compound  symmetry  experiment  method  mean atomic volume [A^3/atom]
Ba2Rh4GaSn intermetallic  P-3m1  -  r²SCAN+rVV10  24.1
BaB2F8  C2/m  volume 12.61 Å³/atom (200 K, diffraction)  r2SCAN  12.6
cesium cadmium phosphide (CsCdP7)  P321  -  r2SCAN  30.1
hafnium tin oxide (HfSnO4)  Cmmm  -  HSE06  12.3
Tl2Sn2S3  C2/c  -  r2SCAN  28.7
Cr4GeS8  F-43m  -  r2SCAN  18.5
K3Ag3As2  I-43m  K3Ag3As2 (R-3m): volume 27.64 Å³/atom (diffraction)  r2SCAN  27.4
barium lutetium magnesium oxide (BaLu2MgO5)  Pnma  -  HSE06  13.3
HfGeTe  P4/nmm  volume 21.22 Å³/atom (diffraction)  PBE  24.1
rubidium zinc cobalt sulfide (Rb2ZnCo2S4)  P4_2/nnm  -  r2SCAN  23.0
LiCu3V4O12  R3  -  r2SCAN  9.8
AgSbBr4  P2/m  -  r²SCAN+rVV10  30.3
silver nickel fluoride (AgNiF6)  P-1  -  r²SCAN+U  12.2
NiAs-type MnSe  -  MnSe (P63mc): volume 24.70 Å³/atom (diffraction)  r2SCAN  19.7
In2Ni7Si8O26  P1  -  r²SCAN+U  10.2
sodium bismuth gallium oxide (NaBiGa2O6)  R3  -  r2SCAN  11.3
SnSbAsTe  R3m  -  rev-vdW-DF2  29.1
cesium bismuth tantalum oxide (CsBiTa2O7)  Pmm2  -  r2SCAN  16.0
cesium tin oxide (Cs2SnO3)  Cmc2_1  -  r²SCAN+rVV10  24.9
rubidium iron oxide (Rb2Fe4O7)  P-31m  -  r²SCAN+U  12.8
thallium manganese bromide (Tl2Mn3Br8)  R-3m  -  r²SCAN+U+rVV10  31.6
Na2GaH5  I-42d  -  r2SCAN  14.1
strontium gadolinium molybdenum oxide (Sr2GdMoO6)  P2_1/c  -  r²SCAN+U  14.2
MoVO2F4  I4/m  -  r²SCAN+rVV10  13.6
BiSI  I4_1md  BiSI (Pnma): volume 29.62 Å³/atom (diffraction)  r²SCAN+rVV10  34.0
Gd4PtGa12  Im-3m  -  r2SCAN  18.8
TiPdBe intermetallic  Pnma  -  r2SCAN  13.2
Sn2ClF7  P4mm  -  r²SCAN+rVV10  15.7
silver oxide (Ag3O2)  Immm  -  r2SCAN  14.2
Zr4Co2Cd2In3 intermetallic  P2/m  -  r2SCAN  20.2
Pb2BO3Br  P321  -  r²SCAN+rVV10  20.3
YMn7O12  Im-3  -  r2SCAN  10.1